Simulation summary

Task: estimate the DFT (r2SCAN) result for rutile VO2 [No. 136].
Answer: mean atomic volume 10 Å³ per atom
Experiment gives VO2 (P42/mnm) a volume of 9.77 Å³/atom (diffraction).

Task: estimate the BLYP result for the (100) surface of KCu3S2 [C2/m] (19.8 Å film).
Answer: EA 2.5 eV

Q: What does DFT (PBEsol) give for Na3CoF6 [No. 225] (remark: doubtful)?
A: The electronic DOS in a window of about ±0.4 eV centered on the Fermi energy is 0.438 states/eV per atom and the spin polarisation near the Fermi level is -77.66 %.

Task: estimate the WC result for the (100) surface plane of CaCo2As2 [No. 139] (8.0 Å thick layer).
Answer: magnetic moment per atom 0.0 Bohr magnetons per atom

Task: estimate the MACE-MPA-0 (machine-learned potential) result for CuGaW2O8 [No. 3].
Answer: K0 144 GPa

Q: What does hybrid DFT (HSE06) give for a sheet of HfO2?
A: The EA is 2.6 eV.

Task: estimate the PET-OMat-S (machine-learned potential) result for GeSi2C2Sn [No. 156].
Answer: c44 59.60 GPa, ν_VRH 0.253 and Vickers hardness (empirical model) 9.852 GPa

Task: estimate the SevenNet-0+D3(BJ) (machine-learned potential) result for a sheet of In2SeS [No. 160] (2 monolayers).
Answer: cleavage energy 0.3 J/m²

Task: estimate the PET-MAD-S 1.6 (machine-learned potential) result for the (100) surface of Ga2S2Se [Imm2] (7.5 Å film).
Answer: surface energy γ 0.4 J/m²

Q: What does PET-OMAD-S (machine-learned potential) give for the (001) surface plane of cubic SrSi2 (6.6 Å thick layer)?
A: The surface energy γ is 0.8 J/m².

Q: What does PET-OMat-S (machine-learned potential) give for a neutral H interstitial in CaI2 [Pnnm] (24-atom cell, Ca-rich)?
A: The E_form is 2.1 eV.

Q: What does SevenNet-l3i5 (machine-learned potential) give for the (100) surface plane of FeAs2 [No. 58] (7.9 Å thick layer)?
A: The surface energy γ is 1.6 J/m².

Task: estimate the DFT (PBEsol) result for a neutral O self-interstitial (O_i) in SiO2 [No. 182] (supercell size: 36 atoms) (remark: doubtful).
Answer: maximum local spin moment 1.842 μ_B

Task: estimate the TPSS result for the (100) surface plane of Al2GaAs3 [No. 119] (10.0 Å thick layer).
Answer: computed minimum direct band gap 1.275 eV

Task: estimate the PBE+D3(BJ) result for a neutral Ti self-interstitial (Ti_i) in 1T-TiS2 (+3% biaxial strain in the (0001) plane, 27-atom supercell).
Answer: displacement d_max of the most displaced host atom 0.122 Å

Q: What does DFT (r2SCAN) give for a sheet of BiTeCl [No. 186] (2 monolayers) (remark: doubtful)?
A: The ionization energy is 5.2 eV.

Task: estimate the DFT (r2SCAN) result for Al incorporated on the Sn sublattice (AlSn) (next to 2 Au and 4 Cu) in AuCu3Sn4 [No. 10] (substituted fraction x = 1/16) (remark: doubtful: it includes the strain energy of another functional's geometry).
Answer: substitution energy E_sub -0.2 eV

Task: estimate the DFT (PBEsol) result for the (010) surface plane of GeSiO4 [No. 14] (6.5 Å thick layer).
Answer: surface energy γ 1.2 J/m²

Task: estimate the DFT (PBEsol) result for the (100) surface plane of Ni2Cu [No. 139] (4.9 Å thick layer).
Answer: average nearest-neighbour interatomic distance 2.375 Å, separation of the film's two opposite outermost atomic planes 3.595 Å and minimum distance between any two atoms 2.340 Å

Q: What does DFT-LDA give for a (11-20) film of SrPbCl4 (t_film ≈ 8 Å, surface ∥ parent {110}_cubic, outermost Pb → Ge)?
A: The EA is 3.4 eV.

Q: What does r2SCAN+rVV10 give for the (111) surface plane of LaB6 [No. 221] (4.8 Å thick layer) (remark: doubtful: it includes the strain energy of another functional's geometry)?
A: The surface energy γ is 1.9 J/m².

Q: What does HSEsol give for N incorporated on the O sublattice (NO) (site 1 of 7) in Mg3Zn4O7 [No. 8] (7.14% N substitution)?
A: The computed E_LUMO − E_HOMO is 1.561 eV, the net spin magnetic moment per cell is 1 μ_B and the maximum local spin moment is 0.545 μ_B.

Q: What does DFT (PBEsol) give for a (111) film of Fe (about 8 Å thick, with Ru for the outermost Fe)?
A: The average nearest-neighbour interatomic distance is 2.407 Å, the height difference Δz between the highest and lowest atoms is 6.233 Å and the nearest-neighbour distance from a substitution site to the rest of the slab is 2.502 Å.

Task: estimate the DFT (PBEsol) result for Al2B3N5 [No. 160].
Answer: lattice parameter a 2.785 Å and c-axis length 34.35 Å

Task: estimate the DFT (PBE) result for Ge2SiC [No. 156].
Answer: electronic DOS in a window of about ±0.4 eV centered on the Fermi energy 0.151 states/eV per atom

Task: estimate the vdW-DF-cx result for Mg substituting for Al (site 2 of 2) in GaAlAs2 [R3m] (1 in 8) (remark: doubtful: it includes the strain energy of another functional's geometry).
Answer: substitution energy E_sub 0.8 eV

Task: estimate the PBE+D3(BJ) result for the (010) surface plane of AuGaO3 [No. 9] (12.5 Å thick layer) (remark: doubtful: it includes the strain energy of another functional's geometry).
Answer: surface energy γ 0.8 J/m²

Task: estimate the optB88-vdW result for a neutral Al-on-Ga antisite in InGaAl2N4 [Cm] (32-atom cell).
Answer: computed largest spacing between adjacent energy levels near the Fermi level 1.852 eV and computed E_LUMO − E_HOMO 1.852 eV

Q: What does DFT (PBE) give for NiAs-type CrSb [No. 194]?
A: The lattice parameter a is 4.022 Å, the c-axis length is 5.879 Å, the calculated density is 7.008 g/cm3, the average nearest-neighbour interatomic distance is 2.748 Å and the minimum distance between any two atoms is 2.748 Å.
In experiments on it, a = 4.13, c = 5.51 Å (NiAs type) and the density is 7.11 g/cm³ (hexagonal, 298 K).

Q: What does DFT (PBE) give for the (010) surface of BaSrZn2O2S2 [Amm2] (7.7 Å film)?
A: The EA is 1.9 eV.

Task: estimate the DFT (PBE) result for a (001) film of NiSi (with a thickness of about 9 Å).
Answer: electronic DOS in a window of about ±0.2 eV centered on the Fermi energy 0.328 states/eV per atom

Q: What does DFT (r2SCAN) give for the (110) surface plane of Cd2SSe [No. 123] (11.0 Å thick layer)?
A: The ionization energy is 5.4 eV.